Calculations on Au3K2FrSb2 (#166) with r²SCAN+rVV10 yield a heat of formation of -0.52 eV atom⁻¹.

With hybrid DFT (HSE06), we obtain for BiI3 (P-31m) a calculated minimum direct band gap of 2.88 eV, a calculated band gap including spin-orbit coupling of 1.53 eV and a calculated smallest same-k valence-to-conduction gap with SOC of 1.53 eV. In the lab, BiI3 (R-3) shows a smallest direct gap of 1.96 eV (single crystal, spectroscopic ellipsometry). In the lab, BiI3 (rhombohedral R-3) shows an optical gap of 1.67 eV (single crystal).

Calculations on Cu3Dy2CsS5 (#63) with DFT (r2SCAN) yield a nearest-neighbour Cu–S distance of 2.22 Å, a nearest-neighbour Dy–S distance of 2.70 Å and a nearest-neighbour Cs–S distance of 3.40 Å.

With DFT (r2SCAN), we obtain for YRhSi2 (Cmcm) a reflectance at a wavelength of 450 nm of 43 %, a reflectance at a wavelength of 550 nm of 47 %, a reflectance at a wavelength of 633 nm of 50 % and a reflectance at a wavelength of 650 nm of 51 %.

Calculations on In2Ag3Y (#12) with DFT (r2SCAN) yield a main component Vzz of the EFG tensor at Y of 1.94 ×10²¹ V/m² and an EFG asymmetry (Y) of 0.40.

With hybrid DFT (HSE06), we obtain for PtRb2TeSe (#44) a calculated bandgap of 1.87 eV.

Calculations on UCe2K2S6 (#12) with r²SCAN+rVV10 yield a b-axis electron effective mass of 27 m_0 and a conduction-band effective mass at 7° from the a axis of 33 m_0.

With r²SCAN+rVV10, we obtain for SnHgNa2Cl6 (#146) an in-plane electron effective mass m*ab of 0.96 m_0 and a conduction-band effective mass along c of 0.89 m_0.

With r²SCAN+rVV10, we obtain for indium(III) telluride (In2Te3) (#9) a stiffness matrix element C11 of 39.8 GPa, a stiffness matrix element C12 of 16.3 GPa, a stiffness matrix element C13 of 9.7 GPa, a stiffness matrix element C22 of 42.8 GPa, a stiffness matrix element C23 of 11.6 GPa and a stiffness matrix element C33 of 62.0 GPa.

With DFT (r2SCAN), we obtain for BiSn6Ir5 (#107) an occupation n_5d per Ir atom of 8.2, an iridium 5d band centre (filled states only, Fermi level at zero) of -3.13 eV, an occupation n_5s per Sn atom of 1.4, a tin 5s band centre (filled states only, Fermi level at zero) of -8.17 eV, an occupation n_5p per Sn atom of 2.5 and a tin 5p band centre (filled states only, Fermi level at zero) of -4.28 eV.

Calculations on CrRu2Si (#225) with DFT (r2SCAN) yield a modulus of rigidity (G) of 166 GPa, a Young's modulus (Y) of 414 GPa, a Poisson ratio (ν) of 0.25, a D_calc of 9.23 g/cc, a bulk modulus (K) of 273 GPa and a universal anisotropy index A^U of 0.01.

Calculations on ZnCa2As2 (#72) with DFT (r2SCAN) yield a splitting of the top two valence bands of 0.00 eV.

With r²SCAN+rVV10, we obtain for NHS2O4F2 (#4) a stiffness matrix element C11 of 42.6 GPa, a stiffness matrix element C12 of 10.5 GPa, a stiffness matrix element C13 of 10.6 GPa, a stiffness matrix element C22 of 18.4 GPa, a stiffness matrix element C23 of 10.8 GPa and a stiffness matrix element C33 of 18.3 GPa.

Calculations on RhSc2Si (#38) with DFT (r2SCAN) yield an imaginary part of the dielectric constant due to interband transitions at 0.5 eV of 63, an imaginary part of the dielectric constant due to interband transitions at 0.75 eV of 39, an imaginary part of the dielectric constant due to interband transitions at 1 eV of 41, an imaginary part of the dielectric constant due to interband transitions at 1.25 eV of 34, an imaginary part of the dielectric constant due to interband transitions at 1.5 eV of 24 and an imaginary part of the dielectric constant due to interband transitions at 2 eV of 16.

With DFT (r2SCAN), we obtain for orthorhombic zinc monoantimonide (#61) a heat of formation of -0.07 eV atom⁻¹. Experimentally, it has a formation enthalpy of -0.0759 eV/atom (298 K).

With r²SCAN+U+rVV10, we obtain for MnCoRbCl6 (#1) a main component Vzz of the EFG tensor at Rb of -3.70 ×10²¹ V/m², an EFG asymmetry (Rb) of 0.19, a magnitude of the Rb quadrupole coupling constant of 11.9 MHz, a highest ν_NQR(Rb) of 6.01 MHz, a main component Vzz of the EFG tensor at Co of 8.19 ×10²¹ V/m² and an EFG asymmetry (Co) of 0.53.